Calculated properties

compound  space group  case  method  remark  result  expt.
monoclinic tungsten trioxide  P21/c, No. 14  -3% [100] uniaxial strain, lateral dimensions fixed  PET-OMat-S (machine-learned potential)  without LO-TO splitting  highest Γ-point phonon frequency 1007 1/cm  -
tetragonal magnesium selenide  P42/mnm, No. 136  -  PBEsol+D4  doubtful: the cell's symmetry or starting geometry may have kept it from a lower structure  mean atomic volume 27 A^3/atom  -
orthorhombic CsRbLi4AsP  Pmm2, No. 25  -  PET-MAD-S 1.6+D3(BJ) (machine-learned potential)  -  compression modulus 21 GPa  -
tetragonal Na3TaSe4 (sodium tantalum selenide)  I-42m, No. 121  -  r²SCAN  -  lattice parameter a 6.458 Å; lattice parameter c 12.31 Å; crystal density 3.660 g/cm3; mean nearest-neighbour (NN) spacing 2.583 Å; distance from sodium to the closest atom in its first coordination shell 2.868 Å; longest Na–neighbour distance in the first coordination sphere 2.936 Å  -
tetragonal intermetallic PdNi2Zn  P4/mmm, No. 123  -  r²SCAN  -  density of states within about 0.2 eV of the Fermi energy 0.672 states/eV per atom; spin polarization around the Fermi energy -62.90 %; largest single-site spin moment (m_max) 0.675 μ_B  -
trigonal In2Al2AsP3  P3m1, No. 156  -  GFN1-xTB (tight binding)  without LO-TO splitting  highest Γ-point phonon frequency 392 1/cm  -
rhombohedral Sn4SSeTe2  R-3m, No. 166  pressure: 3 GPa  r²SCAN  -  mean atomic volume 27 A^3/atom  -
orthorhombic KYLuF7 (potassium yttrium lutetium fluoride)  Amm2, No. 38  -  r2SCAN+D3(BJ)  doubtful  harmonic mean of the directional hole effective masses 6.014 m₀  -
orthorhombic nickel monoaluminide  Cmcm, No. 63  -  r²SCAN  -  mean atomic volume 12 A^3/atom  NiAl (Pm-3m): volume 11.96 Å³/atom (diffraction)
MgRh6Si4  P-6m2  -  BLYP  -  heat of formation -0.7 eV atom⁻¹  -
orthorhombic ScMoN3 (scandium molybdenum nitride)  Pmc21, No. 26  -  GGA-PBEsol  -  mean atomic volume 12 A^3/atom  -
Ti2CoAl3  R-3m  at 4 GPa  HSE  -  density of states within about 0.2 eV of the Fermi energy 0.512 states/eV per atom  -
monoclinic intermetallic SrCa3Ag8  Cm, No. 8  -  GGA-PBEsol  -  mean atomic volume 23 A^3/atom  -
monoclinic HfZr2Se5S  Cm, No. 8  -  GW (G₀W₀@HSE06)  -  calculated E_gap 1.3 eV  -
CdBeSSe  P3m1  -  GGA-PBEsol  doubtful  mean electronic dielectric constant ε∞ 6.550; orientationally averaged refractive index in the long-wavelength limit 2.559  -
TiSi3C4  P-4m2  at 8 GPa  HSE  -  calculated E_gap 1.9 eV  -
TiRh2Zn  P4/mmm  -  HSEsol  -  Debye temperature from elastic constants 448.9 K  -
rhombohedral intermetallic SrCa2Zn2Ga2  R-3m, No. 166  -  GGA-PBEsol  -  mean atomic volume 25 A^3/atom  -
hexagonal intermetallic Y3CuPd2In3  P-6, No. 174  -  GGA-PBEsol  -  density of states within about 0.4 eV of the Fermi energy 0.613 states/eV per atom; maximum zone-centre phonon frequency ω_max of the modelled cell 176.1 1/cm; energy relative to the composition-weighted average of YCuIn and YPdIn in their P-62m forms 6.607 meV per atom  -
tetragonal CuAlSnS4 (copper aluminum tin sulfide)  I-4, No. 82  -  DD-RSH-CAM  -  calculated E_gap 3.1 eV  -
L12 MnNi3  Pm-3m, No. 221  -2% uniaxial strain parallel to [110]  HSE12s  -  calculated E_gap 0.0 eV  unstrained MnNi3 (ordered fcc, Pm-3m): band gap 0 eV (metallic, no gap)
monoclinic Ca4Au2SbP  P2/m, No. 10  at the lattice parameters of Ca4Au2AsP  HISS  -  density of states within about 0.2 eV of the Fermi energy 0.110 states/eV per atom  -
tetragonal intermetallic MnPb2  I4/mcm, No. 140  strained +3% in shear between [110] and [001]  r²SCAN  without LO-TO splitting  highest Γ-point phonon frequency 160 1/cm  -
orthorhombic ZnCd4SSe4  Imm2, No. 44  -  r²SCAN  -  mean atomic volume 27 A^3/atom  -
tetragonal ZrCo2Sb2 (zirconium cobalt antimonide)  I4/mmm, No. 139  -  HSE12  doubtful: it relaxed to a cell whose proportions differ from the given one's by over 8%  frequency of the lowest Γ-point optical mode (negative values denote imaginary frequencies) -259.6 1/cm  -
trigonal BaMgLi2V2O8  P-3, No. 147  -  PET-OMAD-S (machine-learned potential)  -  arithmetic mean of the Voigt and Reuss shear moduli 43.41 GPa; Hill-averaged Young's modulus 110.4 GPa; elastic stiffness constant C11 145.4 GPa; elastic stiffness constant C12 55.98 GPa; elastic stiffness constant C13 47.91 GPa; elastic stiffness constant C33 132.9 GPa  -
GaTaO4  F-43m  -  r²SCAN  -  compression modulus 99 GPa  -
hexagonal silica  P6322, No. 182  strained +3.38% in shear between [11-20] and [1-100]  HSE  -  calculated E_gap 7.3 eV  unstrained SiO2 (phase not stated): band gap 9.0 eV (300 K)
orthorhombic Ti3Ni2PdGe3 (titanium nickel palladium germanide)  Amm2, No. 38  -  r²SCAN  -  density of states within about 0.4 eV of the Fermi energy 0.621 states/eV per atom; maximum zone-centre phonon frequency ω_max of the modelled cell 296.4 1/cm; energy relative to the composition-weighted average of TiPdGe and TiNiGe in their P-62m forms 4.482 meV per atom  -
trigonal Ir4S3OCl4  P3m1, No. 156  -  GGA-PBEsol  doubtful: it includes the strain energy of another functional's geometry  heat of formation -0.4 eV atom⁻¹  -
hexagonal Zr3Cu4Ge2 (zirconium copper germanide)  P-62m, No. 189  -  HISS  -  calculated E_gap 0.0 eV  -
Cd4HgTe5  R3m  +1.5% shear strain between [11-20] and [0001]  GGA-PBEsol  -  strain energy per atom 0.294 meV per atom; shear stress 0.183 GPa  -